DFT results

compound  symmetry  measured  functional  average volume per atom [Å³ per atom]
K3Er2SbTe6  C2/m  -  r2SCAN+rVV10  34.6
Mn2Fe4Ge2C  Fmmm, orthorhombic  -  r²SCAN  12.1
Hf5Al3C  P6_3/mcm, hexagonal  -  r²SCAN  18.0
IrPtGa2  P4/mmm, tetragonal  -  r²SCAN  14.3
C3H9Cl2CuNO2  P2_1/c, monoclinic  volume = 11.07 Å³/atom (273 K, diffraction)  r2SCAN+rVV10  10.5
C16H18O2S  P21  -  r2SCAN+rVV10  9.2
AgCu2O4  P-1, triclinic  -  r²SCAN  12.3
NaLiZn2F8  C2/m, monoclinic  -  r²SCAN  11.7
Ca3LaB24  Cmmm  -  r²SCAN  10.1
Sc2Cr3Si4  P21/c  -  r²SCAN  14.1
TaVRu  P4/nmm, tetragonal  -  r²SCAN  14.9
Rb2BeTe2  Ibam, orthorhombic  -  r2SCAN+rVV10  35.4
LaMgNiFeO6  Pc, monoclinic  -  r2SCAN+U  10.7
Hf2Ge  I4/mcm, tetragonal  -  r²SCAN  19.2
Mg4NiZn  I4/mcm, tetragonal  -  r²SCAN  18.4
CaSc3Au4  R-3m, rhombohedral  -  r²SCAN  20.3
MgPd4Ag  C2/m, monoclinic  -  r²SCAN  15.6
MoGaGe  Fdd2  -  r²SCAN  15.1
CaCu5Al7  Imm2, orthorhombic  -  r²SCAN  14.7
La4P2SeBr  P2/m, monoclinic  -  r2SCAN+rVV10  28.1
C15H13ClN2O2S  P-1, triclinic  -  r2SCAN+rVV10  10.1
Cs2K3TlCl6  C2/m  -  r2SCAN+rVV10  34.1
YZnAl  P-6m2, hexagonal  -  r²SCAN  20.6
Mg2Co12As7  P-6, hexagonal  Mg2Co12As7 (Pnma): volume = 13.18 Å³/atom (diffraction)  r²SCAN  12.8